Calculated properties

* Ti3Te2 [I4/mmm, No. 139]: rev-vdW-DF2 electronic density of states near the Fermi level (within about 0.2 eV) 0.830 states/eV per atom
* NaInBr4 [I-4, No. 82]: PET-OMat-S+D3(BJ) (machine-learned potential) atomic volume 36.6 Å³ per atom; vs experimental value: NaInBr4 (P212121): volume 32.80 Å³/atom (diffraction)
* MgGeSb2O8 [C2/m, No. 12]: r²SCAN+D3(BJ)-ATM lowest ω_opt(Γ) (< 0 if imaginary) 107.0 1/cm, relative permittivity εr (electronic contribution, averaged over directions) 3.812, orientationally averaged refractive index in the long-wavelength limit 1.952
* TaNbCo3Cu [R3m, No. 160]: HSE12s atomic volume 12.8 Å³ per atom
* Zr2MoSi6 [C222, No. 21]: PET-OMat-S (machine-learned potential) B0 140 GPa
* Pd2AuIn2 [P3m1]: PET-OMat-S (machine-learned potential) formation energy per atom -0.40 eV/atom
* RhCoP [P4/nmm, No. 129]: HSE06 lowest ω_opt(Γ) (< 0 if imaginary) 110.9 1/cm
* ZnAsS3 [C2/m, No. 12]: PET-MAD-S 1.6+D3(BJ) (machine-learned potential) (remark: without LO-TO splitting) highest-frequency Γ mode without LO–TO splitting 427 1/cm
* Na2MoO2S2 [C2/c, No. 15]: HSE12s (remark: doubtful) hole effective mass (harmonic mean over directions) 1.681 mₑ
* PbSc2GeO6 [R3, No. 146]: r²SCAN+rVV10 hole effective mass (harmonic mean over directions) 2.570 mₑ
* ordered Ga0.4Al0.6N [R3m, No. 160], -3.6% biaxial strain in the (0001) plane: PBEsol atomic volume 10.2 Å³ per atom
* Zr6Ga2FeN3 [C2/m, No. 12]: PBEsol atomic volume 15.5 Å³ per atom
* Ta2MoN3 [R32, No. 155], +2% uniaxial strain along [0001]: r2SCAN lowest ω_opt(Γ) (< 0 if imaginary) 190.6 1/cm
* Zr2CO [R-3m, No. 166], at 2 GPa: MS0 atomic volume 12.5 Å³ per atom
* TaCo2B2 [Fmmm, No. 69]: optB86b-vdW atomic volume 9.5 Å³ per atom
* Au4Ag3 [I4/mmm, No. 139]: r²SCAN+SOC calculated band gap 0.00 eV
* GeSi2C2Sn [P3m1, No. 156]: r2SCAN atomic volume 15.6 Å³ per atom
* Ti3WRu4 [P4/mmm, No. 123]: PBEsol atomic volume 14.2 Å³ per atom
* YRu2SiP [I4mm, No. 107]: MACE-MPA-0 (machine-learned potential) atomic volume 16.4 Å³ per atom
* NbGeP [P4/nmm, No. 129]: revTPSS (remark: doubtful: it includes the strain energy of another functional's geometry) formation energy per atom -0.61 eV/atom
* Ta2NbWRu2 [Cmmm, No. 65], at 10 GPa: r2SCAN electronic density of states near the Fermi level (within about 0.2 eV) 0.608 states/eV per atom
* GaAlN2 [R3m]: HSE06 atomic volume 10.9 Å³ per atom
* MgSc2Te4 [R-3m]: rVV10 (remark: doubtful) average electron effective mass 0.63 mₑ
* ordered Rb0.5K0.5O [C2/c, No. 15], +0.75% uniaxial strain along [001]: PBEsol (remark: without LO-TO splitting) highest-frequency Γ mode without LO–TO splitting 844 1/cm
* NiCu [Pm-3m], on the lattice of PdCu: HSE06 electronic density of states near the Fermi level (within about 0.2 eV) 0.687 states/eV per atom, spin polarisation in the vicinity of the Fermi level -64.28 %, maximum local spin moment 0.975 Bohr magnetons
* NaLi3H4Se4 [C2, No. 5]: PBEsol hole effective mass (harmonic mean over directions) 0.906 mₑ, Voigt–Reuss–Hill shear modulus 5.73 GPa, Young's modulus (Voigt–Reuss–Hill average) 15.33 GPa, ω_max(Γ) of the simulation cell 2264 1/cm, enthalpy of mixing ΔH_mix from the Cc end members LiHSe and NaHSe 6.705 meV atom⁻¹, νH 0.338
* Ba3Sc3Ge2SbO14 [P321, No. 150]: PBEsol lowest ω_opt(Γ) (< 0 if imaginary) -73.88 1/cm, relative permittivity εr (electronic contribution, averaged over directions) 3.671, orientationally averaged refractive index in the long-wavelength limit 1.916, birefringence n∥ − n⊥ relative to the optic axis 0.026
* TiTa2Ru [Immm]: r²SCAN+rVV10 formation energy per atom -0.36 eV/atom
* Sc3Pt2Zn [P4/mmm, No. 123]: PET-OMat-S (machine-learned potential) Voigt–Reuss–Hill shear modulus 44.91 GPa, Young's modulus (Voigt–Reuss–Hill average) 118.4 GPa, second-order elastic constant C11 155.5 GPa, second-order elastic constant C12 100.2 GPa, second-order elastic constant C13 79.71 GPa, second-order elastic constant C33 147.9 GPa
* Y2Ag3 [I4/mmm, No. 139]: r²SCAN+D3(BJ)-ATM electronic density of states near the Fermi level (within about 0.2 eV) 0.609 states/eV per atom
* MgY2ScP [P4/mmm, No. 123]: HISS (remark: without LO-TO splitting) highest-frequency Γ mode without LO–TO splitting 464 1/cm
* GaB4As3PSb [P1, No. 1], -2.4% uniaxial strain along [100], other dimensions held: PBEsol static relative permittivity 11.8